Sr2BiNbO6 [I4/m] was studied in GGA-PBE, where its volume per atom equals 15 A^3/atom. ZnTe [F-43m] ((001)-plane biaxial strain: +1.2%) was studied in SevenNet-0 (machine-learned potential), where its volume per atom equals 30 A^3/atom. As measured, unstrained ZnTe (F-43m) has a volume of 28.22 Å³/atom (diffraction). Within GGA-PBE, ordered Sn1.5Ge1.5As4 [R-3m] (at 0.5 gigapascals) is found to have a volume per atom of 25 A^3/atom. CoPd3Ni2 [Amm2] (+1% biaxial strain in the (001) plane) was studied in GGA-PBE, where its volume per atom equals 13 A^3/atom. Sc2Ge2Te5 [P-3m1] ((0001)-plane biaxial strain: +1.5%) was studied in LDA, where its volume per atom equals 28 A^3/atom. Within GFN1-xTB (tight binding), SnSi5C4Ge2 [P3m1] (+1.2% uniaxial deformation along [1-100]) is found to have a volume per atom of 15 A^3/atom. V3Mn3Sn2 [Pm] was studied in MACE-MPA-0 (machine-learned potential), where its volume per atom equals 15 A^3/atom. Within CHGNet 0.3.0 (machine-learned potential), calcite LuBO3 is found to have a volume per atom of 11 A^3/atom. Experiment gives LuBO3 (R-3c) a volume of 11.31 Å³/atom (diffraction). Within PET-OMat-S (machine-learned potential), Hf2ZrTiN4 [P2/m] is found to have a volume per atom of 11 A^3/atom. Zn2SnGeO6 [R3] ((10-10)-plane biaxial strain: +1.6%) was studied in rigid-ion Morse (force field), where its volume per atom equals 10 A^3/atom. Within LDA, Ni2Al5 [R-3m] is found to have a volume per atom of 14 A^3/atom. Within revPBE+D3, AlB3N4 [Imm2] is found to have a volume per atom of 10 A^3/atom. Within r²SCAN, ScAuSi [P-6m2] ((0001)-plane biaxial strain: -1%) is found to have a volume per atom of 17 A^3/atom. When unstrained ScAuSi (P-6m2) is measured, the volume is 17.42 Å³/atom (diffraction). Within PET-OMat-S (machine-learned potential), HfZrWMo3 [R3m] is found to have a volume per atom of 18 A^3/atom. Within r2SCAN+D3(BJ), ordered In0.5Ga0.5Se [R3m] (+3% uniaxial deformation along [1-100]) is found to have a volume per atom of 27 A^3/atom. Sr2AlTaO6 [P4/mmm] was studied in GGA-PBE, where its volume per atom equals 12 A^3/atom.